r2SCAN+D3(BJ) predicts that Te substituting for Cl in Ba2NCl (R-3m) (1 in 7) has a total spin moment ms of the cell of 1 Bohr magnetons and a largest on-site spin moment of 0.158 Bohr magnetons. PET-MAD-S 1.6 (machine-learned potential) predicts that Sr2Au2Sb (Immm, orthorhombic) has a bulk modulus of 48 GPa. r²SCAN gives SnPb5SeTeS4 (Pm, monoclinic) a calculated E_gap of 0.62 eV. HSE06 gives CaRhCoP2 (I-4m2) (remark: doubtful: it includes the strain energy of another functional's geometry) a formation enthalpy of -0.94 eV per atom. mBEEF predicts that Ta2CrFeRu2 (C2/m, monoclinic) (remark: doubtful: the run may have ended in a false, metastable or unconverged electronic or spin state) has an average DOS within approximately ±0.4 eV of the Fermi level of 0.911 states/eV per atom, a spin polarization near the Fermi level of -7.88 % and a largest on-site spin moment of 2.219 Bohr magnetons. r²SCAN gives the (11-20) facet of BaSrPt (P3m1, trigonal) (6.6-Å-thick slab) a surface energy per unit area of 0.57 J m⁻². MACE-MPA-0+D3(BJ) (machine-learned potential) predicts that CdHg3S2Te2 (R3m) has a lowest ω_opt(Γ) (< 0 if imaginary) of 16.12 1/cm. HSE06 gives ScCr3W2 (Cm, monoclinic) a calculated E_gap of 0.00 eV. PBEsol gives the (001) surface of VW2Si6 (C222) (12.9 Å film) a surface energy per unit area of 2.39 J m⁻². HSE12 gives the (100) surface of Hf2Co2Zn (Immm) (8.0 Å film) (remark: doubtful: it includes the strain energy of another functional's geometry) a surface energy per unit area of 2.05 J m⁻². SOGGA11 predicts that a neutral Pt vacancy in Y2PtAl6Ge4 (R-3m, rhombohedral) (52-site supercell, all Δμ = 0 relative to the elemental phases) (remark: doubtful: it includes the strain energy of another functional's geometry) has a formation enthalpy of 4.68 eV. PBEsol gives FeCo2 (R3m, rhombohedral) a cell length a of 4.562 Å and a unit-cell edge length c of 11.04 Å. PBEsol gives the (001) facet of Ta2Ti3C5 (Immm, orthorhombic) (7.7-Å-thick slab) a work function Φ of 3.82 eV. PBEsol predicts that a neutral Zr vacancy (14-fold site) in Zr6FeSi2 (P31m, trigonal) (27-site supercell, all Δμ = 0 relative to the elemental phases) has a formation enthalpy of 2.93 eV. r²SCAN predicts that CuAgB2C8N8 (F-43m) has a volume per atom of 17.2 Å^3/atom. PBEsol gives a Ti dopant on an In site in In2GeSiO7 (Cm, monoclinic) (1/6 substitution) (remark: doubtful) a total spin moment ms of the cell of 0.333 Bohr magnetons and a largest on-site spin moment of 0.241 Bohr magnetons. r²SCAN gives Bi substituting for Fe (next to 8 Fe) in Fe11Si5 (Pm-3m) (1 in 22) a substitution energy of 5.06 eV. LDA gives the (010) facet of Cs2AgVS4 (Fddd, orthorhombic) (10.5-Å-thick slab) an ionization potential of 4.49 eV. PBEsol predicts that PtCu3Al (R3m) has an average DOS within approximately ±0.4 eV of the Fermi level of 0.393 states/eV per atom. mBEEF gives the (100) facet of W5Ag (Cmmm, orthorhombic) (9.1-Å-thick slab) a work function Φ of 4.95 eV. HISS gives a neutral Ta interstitial in HfTa2SnSe8 (P2/m, monoclinic) (cell size N_atoms = 36) an average DOS within approximately ±0.4 eV of the Fermi level of 0.188 states/eV per atom. r2SCAN+rVV10 gives Li substituting for Sn in Sn2TiO4 (P42/mbc) (1 in 8) a substitution energy of -0.86 eV. LDA gives the (11-20) facet of Hf2CSi (P6_3/mmc, hexagonal) (4.9-Å-thick slab) a calculated E_gap of 0.00 eV. PBEsol predicts that a neutral Al vacancy (site 1 of 2) in Ga3Al2As4Sb (Cm) (30-atom cell) has a calculated maximum bandgap in the neighbourhood of the Fermi energy of 0.514 eV and a calculated energy separation between the highest filled and lowest empty states of 0.000 eV. PBEsol gives a neutral H interstitial in MoIr2Co (I4/mmm) (32-atom cell) an average DOS within approximately ±0.4 eV of the Fermi level of 0.912 states/eV per atom, a spin polarization near the Fermi level of -13.01 %, a total spin moment ms of the cell of 8.994 Bohr magnetons and a largest on-site spin moment of 1.043 Bohr magnetons. WC predicts that a Pb dopant on an Ag site in AgCu4Al3 (Pmma, orthorhombic) (1/4 substitution) has an average DOS within approximately ±0.4 eV of the Fermi level of 0.236 states/eV per atom. optB88-vdW predicts that Si substituting for Ga in Ca4Ag2InGa (R-3m) (1 in 4) has an average DOS within approximately ±0.4 eV of the Fermi level of 0.618 states/eV per atom. PBEsol gives the (100) facet of Mg2Au3Ag4 (C2/m, monoclinic) (8.7-Å-thick slab) a surface energy per unit area of 1.21 J m⁻². HSE06 predicts that Ta2MoN3 (P-6m2, hexagonal) has a calculated E_gap of 0.00 eV. r²SCAN predicts that a neutral vanadium vacancy in Ta12V (R-3m, rhombohedral) (cell size N_atoms = 52) has an average DOS within approximately ±0.4 eV of the Fermi level of 0.872 states/eV per atom. LDA gives D019 trinickel aluminide a magnetic moment of 0.07 Bohr magnetons per atom. Experimentally, Ni3Al (Pm-3m) has a net moment of 0.0563 μB/atom (at a low temperature). SCAN gives Br substituting for Te in Mo2S3Te (P-3m1) (1 in 6) a calculated energy separation between the highest filled and lowest empty states of 0.000 eV.